Simulation summary

When a sheet of WVS4 (C2/m) (1 layer) is calculated with PBE+D3(BJ), the work function is 5.83 eV.
As measured, Tl (β, Im-3m) has a work function of 3.78 eV (polycrystal, 533 K, photoemission). When a body-centered cubic elemental thallium(111) slab (5.7 Å film) is calculated with RPBE, the work function is 3.47 eV.
When a B2 YIr(110) slab (14.3 Å film) is calculated with DFT-PBEsol, the work function is 3.80 eV.
We ran DFT (LDA) on a Sn1 Ti2(11-20) slab (P63/mmc, no. 194) (9.4 Å film) and found that its work function is 4.54 eV.
When a Fe1 Ga2 Pt1(110) slab (P4/mmm, no. 123) (4.2 Å film) is calculated with PW91 (remark: doubtful), the work function is 4.60 eV.
When a Ni1 Pd1 Si2(001) slab (P21, no. 4) (9.3 Å film) is calculated with DFT-PBE, the work function is 4.52 eV.
Experiment gives In (I4/mmm) a work function of 4.12 eV. We ran DFT-PBEsol on the (111) surface of In (Im-3m) (5.5 Å film) and found that its work function is 4.17 eV.
When the (110) surface of niobium monophosphide (NbP) (I41md, no. 109) (5.9 Å film) is calculated with DFT-PBEsol, the work function is 3.87 eV.